Calculated properties

| Crystal | Symmetry | System | Method | Remark | Result | measured |
|---|---|---|---|---|---|---|
| tetragonal NaLiRaSnSe4 | I-4, No. 82 | - | PET-MAD-S 1.6 (machine-learned potential) | - | cell volume per atom 29.9 Å^3/atom | - |
| monoclinic C10H8Br2Fe | P2_1, No. 4 | at a pressure of 2 GPa | HSE06+D3(BJ) | without LO-TO splitting | maximum zone-center phonon frequency (no LO-TO splitting) 3304 cm^-1 | C10H8Br2Fe (P21) at ambient pressure: highest zone-centre phonon = 3110 cm⁻¹ (powder, 295 K, FTIR in KBr pellet) |
| tetragonal U2Pt2In | P4/mbm, No. 127 | - | r2SCAN | not the ground state; doubtful | cell volume per atom 22.6 Å^3/atom | - |
| orthorhombic Sc2Ni2Zn | Immm, No. 71 | at a pressure of 6 GPa | r2SCAN | - | a-axis length 4.027 Å; unit cell dimension b 5.075 Å; c lattice constant 7.326 Å; density 6.049 g/cm3; average nearest-neighbor distance ⟨d_NN⟩ 2.443 Å; minimum first-shell distance around Ni 2.318 Å | - |
| tetragonal Cd3BeS3Se | P4/mmm, No. 123 | - | HSE06 | doubtful | calculated minimum direct band gap 1.277 eV | - |
| orthorhombic TaCd | Cmme, No. 67 | - | HSE06 | - | calculated bandgap energy 0.00 eV | - |
| orthorhombic Ga4SnSb2Te | Fmm2, No. 42 | (001) in-plane biaxial strain of +2.4%, no out-of-plane cell relaxation | MACE-MPA-0 (machine-learned potential) | - | elastic strain energy 9.487 meV atom⁻¹; average of the two in-plane principal stresses (tension taken as positive) 1.979 GPa | - |
| monoclinic GaAl3P2As2 | C2, No. 5 | - | HSE06 | - | E − E(Amm2 ordering) -0.043 meV atom⁻¹ | - |
| orthorhombic GeCl2F3I | Cmce, No. 64 | - | rVV10 | - | direction-averaged hole mass m_h (harmonic mean) 1.307 m0 | - |
| cubic SrNbF6 | Fm-3m, No. 225 | - | LDA | - | lowest zone-center optical phonon frequency (negative if imaginary) -25.83 cm^-1 | - |
| rhombohedral Na2MgSnCl6 | R3, No. 146 | - | GW (G0W0@HSE06) | - | calculated bandgap energy 5.96 eV | - |
| triclinic AuAlBrI3 | P1, No. 1 | - | PET-OMat-S+D3(BJ) (machine-learned potential) | - | VRH shear modulus G 4.96 GPa; Hill Young's modulus E_H 12.91 GPa; Poisson's ratio ν_H in the Hill approximation 0.302; polycrystalline longitudinal elastic wave velocity v_l 1.829 km s⁻¹; transverse sound velocity v_t of the polycrystalline aggregate 0.974 km s⁻¹; elastic-constant Debye temperature T_D 97.88 K | - |
| cubic ScPt2Zn | Fm-3m, No. 225 | - | LDA | - | ΔH_f -0.92 eV atom⁻¹ | - |
| CdSnGePAs | P1 | - | r2SCAN | - | compression modulus 58 GPa | - |
| orthorhombic La4CoBiSb | Amm2, No. 38 | uniaxial [100] strain of +3% | MACE-MPA-0 (machine-learned potential) | - | cell volume per atom 30.3 Å^3/atom | - |
| tetragonal Sr2AgBi | P4/mmm, No. 123 | P4/mmm-ordered, unlike-pair fraction 67% | WC | - | density of electronic states g(E) within roughly 0.4 eV on either side of the Fermi level 0.341 states/eV per atom | - |